Computed values

orthorhombic Si₃Ge in Imm2, (010) facet, H-terminated 19.3 Å slab by DFT-LDA -> electron affinity 4.10 eV
orthorhombic InGa₂P₂As in Imm2, (100) facet, 4.0 Å thick layer by GGA-PBE -> surface energy 0.46 J/m2
monoclinic In₂AlGa₅N₂As₆ in Cm by PBE+D2 (remark: doubtful: it includes the strain energy of another functional's geometry) -> energy of mixing from InGa3NAs3 and InAl3NAs3 in the Pmm2 structure -7.139 meV/atom
monoclinic MgCd₅S₃Se₃ in Pm, neutral missing selenium atom (V_Se) (next to 4 Cd), 24-site supercell by GGA-PBEsol -> computed widest gap near the Fermi level 1.449 eV, computed gap between filled and empty levels 1.449 eV
rhombohedral GeBi₂Te₄ in R3m, ultrathin sheet, 1-layer-thick film by DFT-LDA (remark: doubtful) -> ionization potential 5.46 eV
rhombohedral Ba₃Mg₂ZnB₃O₉F₃ in R3 by vdW-DF-cx (remark: doubtful: it includes the strain energy of another functional's geometry) -> formation energy -3.04 eV/atom
α-Zr in P6₃/mmc, (112̄0) facet, 6.4 Å thick layer by DFT-LDA (remark: doubtful: the cells may differ in a second way, such as a distortion that only some of them made, so their differences needn't come from the stated change) -> work function 3.54 eV [experimental value: Zr (P63/mmc): work function = 4.05 eV (photoelectric measurement)]
B2 CoAl in Pm-3m by r²SCAN -> density of states within about 0.4 eV of the Fermi level 0.437 states/eV per atom
orthorhombic Cs₂PtH₃F₃ in Fmm2, (110) facet, 6.2 Å thick layer by PET-MAD-S 1.6 (machine-learned potential) -> surface energy 0.20 J/m2
In₂PSb, film, in (112̄0) orientation,, approximately 9 Å thick, {110} in cubic notation, with bismuth replacing the outermost antimony by PBE+D4 -> ionization potential 4.60 eV
epsilon-CoSi, zinc dopant on a silicon site (Zn_Si), substitution level 1/16 by GGA-PBE -> lattice constant a 4.444 Å, mean distance from the doped site to its 13 nearest neighbours 2.581 Å, change in volume per atom 0.944 %
CdMg2ZnO4 in Amm2 by GGA-PBEsol -> mean electronic relative permittivity 3.907, long-wavelength refractive index (mean over directions) 1.977
In3Ga3Se5Te in Cm, sheet, 1 layer by PBE+D3(BJ) -> formation energy -0.40 eV/atom
monoclinic WMoSe₃Te in C2/m by GGA-PBE -> electron effective mass 0.52 m_e
rhombohedral CdMg₃S₃Se in R3m by r²SCAN -> computed band gap 2.94 eV
monoclinic ZrTi₃O₈ in Cm, nitrogen dopant on an oxygen site (N_O) (site 1 of 8), substitution level 1/24 by GGA-PBEsol (remark: doubtful) -> largest spin moment on one atom 0.463 μB